{"compound": "Ce3HfO8", "space_group": "P4/mmm", "system": "at 3 GPa", "method": "PBE", "volume per atom [Å³ per atom]": 12.7}
{"compound": "GeSnSTe", "space_group": "P4/mmm", "system": "at 3 GPa", "method": "r2SCAN+SOC", "volume per atom [Å³ per atom]": 24.6}
{"compound": "ScHf5", "space_group": "P-62m", "method": "PET-MAD-S 1.6 (machine-learned potential)", "volume per atom [Å³ per atom]": 22.7}
{"compound": "MgSnO2", "space_group": "Imma", "method": "LDA", "volume per atom [Å³ per atom]": 15.8}
{"compound": "MgMnSe2", "space_group": "P-4m2", "system": "at 1.5 GPa", "method": "r²SCAN", "volume per atom [Å³ per atom]": 24.9}
{"compound": "Pb2CdS2Se", "space_group": "P3m1", "method": "AM05", "volume per atom [Å³ per atom]": 24.6}
{"compound": "LiAlHf2O6", "space_group": "Pmm2", "method": "MACE-MPA-0 (machine-learned potential)", "volume per atom [Å³ per atom]": 12.9}
{"compound": "Lu2Co3Si5", "space_group": "Ibam", "method": "r²SCAN", "volume per atom [Å³ per atom]": 14.1}
{"compound": "ZrCoAs", "space_group": "F-43m", "method": "PBE", "volume per atom [Å³ per atom]": 16.6}
{"compound": "cubic perovskite magnesium metastannate", "method": "PET-MAD-S 1.6 (machine-learned potential)", "volume per atom [Å³ per atom]": 12.6}
{"compound": "ruthenium dioxide", "space_group": "P42/mnm", "method": "r²SCAN", "volume per atom [Å³ per atom]": 10.4, "experiment": "volume 10.45 Å³/atom (diffraction)"}
{"compound": "SnZrSi2O8", "space_group": "I-4m2", "method": "SevenNet-l3i5 (machine-learned potential)", "volume per atom [Å³ per atom]": 11.2}